Calculated properties

TiNbMoCo [Imm2], (100) surface, 8.0 Å film by r2SCAN meta-GGA (remark: doubtful) => DOS within ~0.2 eV of E_F 0.957 states/eV per atom
Hf2TiS2Se4 [P-3m1], vanadium at the Hf position, 1 in every 8 substituted by rVV10 => ΔE_sub 2.10 eV
CoNi2Cu [R-3m], (11-20) surface, 7.4 Å film by HSE06 hybrid DFT => E_vac − E_F 4.07 eV
Ta2IrRu5Si4 [I4/mmm] by MACE-MPA-0 (machine-learned potential) => average volume per atom 13.8 A^3/atom
Cs2CuBrCl6 [I4/mmm] by DFT (PBEsol) => formation energy from the elements -1.11 eV per atom
KGaPH [P3m1] by HISS => elastic stiffness constant C44 24.83 GPa, isotropic Poisson ratio (VRH) 0.219
Zr2S3 [R-3], point defect Hf_Zr (site 2 of 3), 1 in every 16 substituted by GFN1-xTB (tight binding) (remark: doubtful: it relaxed to a cell whose proportions differ from the given one's by over 8%) => DOS within ~0.4 eV of E_F 2.624 states/eV per atom
EuNiGe3 [I4mm] by DFT (PBEsol) => formation energy from the elements -0.62 eV per atom
SrNi2P2 [I4/mmm] by r2SCAN meta-GGA => calculated E_gap 0.00 eV; vs experiment: SrNi2P2 (Immm): band gap = 0 eV (a metal, no gap)
Cd2SnSe4 [Fmm2] by r2SCAN meta-GGA => average volume per atom 30.0 A^3/atom
NaAgN2O4 [Fdd2], (100) slab, 9.6 Å thick film by r2SCAN meta-GGA => E_vac − E_CBM 3.43 eV
ordered Sc0.5In0.5N [Pmc2_1], (010) slab, 12.2 Å thick film by DFT (PBEsol) => ionization potential (IP) 5.28 eV
CaFePN [P4/nmm], (100) surface, 3.6 Å film by DFT (PBEsol) => ⟨d_NN⟩ 1.924 angstrom, slab thickness between the outermost nuclei 1.973 angstrom, closest atom–atom distance 1.626 angstrom
B2 VRu [Pm-3m], (110) slab, 12.6 Å thick film by r2SCAN meta-GGA => DOS within ~0.2 eV of E_F 1.274 states/eV per atom
pyrochlore calcium pyroniobate, point defect Sc_Nb, 1 in every 8 substituted by r2SCAN meta-GGA => net magnetic moment of the simulation cell (spin only) 2 μB, highest spin magnetic moment among all atomic sites 0.436 μB
CsTlTe [P3m1], (11-20) surface, 14.9 Å film by r²SCAN+SOC => E_vac − E_CBM 1.94 eV
Ba3SiCl2 [Immm], (100) slab, 9.4 Å thick film by PET-OMAD-S+D3(BJ) (machine-learned potential) => surface energy 0.67 J/m^2
TiVO4 [P21/m], (001) surface, 17.9 Å film by LDA+U => highest spin magnetic moment among all atomic sites 0.994 μB
Ti5Ir6Zn [C2/m] by r²SCAN+D3(BJ) => DOS within ~0.4 eV of E_F 0.604 states/eV per atom
Mn2AlSi [P4/mmm] by DFT (PBEsol) => lattice parameter along the a axis 2.875 angstrom, c-axis length 5.578 angstrom
Zn12SiGe5O24 [P1] by HSE06 hybrid DFT => electron effective mass m* 0.34 mₑ
carbon (C) [P6/mmm], point defect V_C (q = 0), 72-atom supercell, elemental reference states by SCC-DFTB+LJ (tight binding) (remark: doubtful: it includes the strain energy of another functional's geometry) => defect formation enthalpy ΔH_f 8.27 eV; vs experiment: C (graphite, P63/mmc): vacancy formation energy = 7 eV (for C)
CoTeI [Pmmn], 2D sheet, N = 3 layers by GAM => DOS within ~0.2 eV of E_F 0.540 states/eV per atom
Mg3Au2Zn4 [C2/m], point defect Hg_Zn (next to 2 Au, 6 Mg and 2 Zn), 1 in every 16 substituted by r²SCAN+SOC (remark: doubtful: it includes the strain energy of another functional's geometry) => ΔE_sub -0.08 eV
calcium hydride iodide (CaHI), 2D sheet by r2SCAN meta-GGA => E_vac − E_CBM 2.48 eV
K3Ag2F7 [Ccce], point defect Au_Ag, 1 in every 4 substituted by vdW-DF2 => DOS within ~0.4 eV of E_F 0.240 states/eV per atom
Sn3PtS5Se3 [Pm], point defect N_S (site 1 of 5), 1 in every 10 substituted by r²SCAN+D3(BJ) (remark: doubtful) => ΔE_sub 3.02 eV
Ag2SiTe3 [P21/c], neutral Ag vacancy (site 1 of 2), 24-atom cell, from the pure elements by PBEsol+D3(BJ) (remark: doubtful: it includes the strain energy of another functional's geometry) => defect formation enthalpy ΔH_f 0.68 eV
RaBe2P2 [I4/mmm], (100) slab, 5.6 Å thick film by r²SCAN+D3(BJ)-ATM => ionization potential (IP) 3.88 eV
La2CoSi [R3m], point defect Si_i (q = 0), 28-atom supercell, elemental reference states by PET-OMat-S (machine-learned potential) => defect formation enthalpy ΔH_f -0.89 eV
CaMg2Pt9 [R-3m], point defect V_Pt (q = 0) (12-fold site), 36-atom supercell, elemental reference states by r2SCAN meta-GGA => defect formation enthalpy ΔH_f 0.62 eV
Y2MnCuC [P4/mmm], point defect Cu_Mn (q = 0), 30 atoms/cell by DFT (PBEsol) (remark: not the ground state; doubtful) => DOS within ~0.4 eV of E_F 0.700 states/eV per atom, spin polarisation near the Fermi level -11.69 %, net magnetic moment of the simulation cell (spin only) 2.039 μB, highest spin magnetic moment among all atomic sites 1.896 μB